Crystal & Space group & Case & Method & Remark & Result & experimental value \\
\hline
LiSr$_3$TaO$_6$ & R$\bar{3}$c & - & SevenNet-l3i5 (machine-learned potential) & - & second-order elastic constant C$_{44}$ 42.90 GPa; isotropic Poisson ratio (VRH) 0.280; aggregate compressional wave velocity V$_P$ 5.237 km/s; transverse acoustic velocity v$_T$ in polycrystalline form 2.895 km/s; Debye temperature Θ$_D$ from the average sound velocity 393.5 K & - \\
In$_3$As$_2$Sb & Pm & - & DFT-PBE & - & frequency of the lowest Γ-point optical mode (negative values denote imaginary frequencies) 32.43 cm⁻¹ & - \\
K$_3$W$_2$OBr$_{10}$ & I4/mmm & - & DFT-PBE & doubtful & electronic density of states near the Fermi level (within about 0.4 eV) 0.616 states/eV per atom & - \\
Fe$_3$Co$_2$ & C2/m & - & EAM (force field) & - & bulk modulus B 184 GPa & - \\
Ba2HfPbO6 & P4/mmm & +1.5% uniaxial strain along [100] & SevenNet-l3i5 (machine-learned potential) & - & atomic volume 15.8 Å^3/atom & - \\
NbW$_6$ & C2/m & +3% equibiaxial strain in (001) & PET-OMAD-S (machine-learned potential) & - & atomic volume 16.5 Å^3/atom & - \\
α-GaPO4 & P3121 & - & DFT-PBE & doubtful: the differences between the cells may be largely numerical noise or rounding & directional harmonic mean hole mass ⟨1/m$_h$*⟩⁻¹ 6.589 m0 & - \\
cesium strontium chloride & Cmcm & +1.5% equibiaxial strain in (100) & SevenNet-l3i5+D3(BJ) (machine-learned potential) & - & E$_{strained}$ − E$_{unstrained}$ 1.996 meV atom⁻¹; mean in-plane stress σ$_∥$ (positive = tensile) 0.615 GPa & - \\
lanthanum gallium oxide & Imma & - & DFT-PBE & - & ΔE relative to Pm$\bar{3}$m -60.75 meV atom⁻¹ & - \\
ZnAl$_2$P$_2$I$_2$ & C2 & C2 ordering, 50% unlike pairs & hybrid DFT (HSE06) & - & theoretical band-gap energy 1.75 eV & - \\
hexagonal close-packed elemental magnesium & - & -2% equibiaxial strain in (0001) & EAM (force field) & - & atomic volume 22.0 Å^3/atom & unstrained Mg (P63/mmc): volume 23.79 Å³/atom (diffraction) \\
Li$_2$ScYS$_4$ & C2/m & - & DFT (LDA) & doubtful & effective mass of electrons 0.52 m0 & - \\
NaLaTi$_2$Se$_6$ & P4/mmm & - & DFT-PBE & - & atomic volume 25.1 Å^3/atom & - \\
SnGeSi$_4$ & P3m1 & - & DFT (r2SCAN) & - & unit-cell parameter a 4.004 Å; c-axis length 9.850 Å; ρ 3.687 g cm⁻³; mean nearest-neighbor separation 2.412 Å & - \\
KBaFe$_4$As$_4$ & C2/m & +1.5% equibiaxial strain in (100) & DFT-PBEsol & - & atomic volume 19.1 Å^3/atom & - \\
AgAuSn$_6$Bi$_2$ & C2 & - & DFT-PBEsol & - & atomic volume 26.0 Å^3/atom & - \\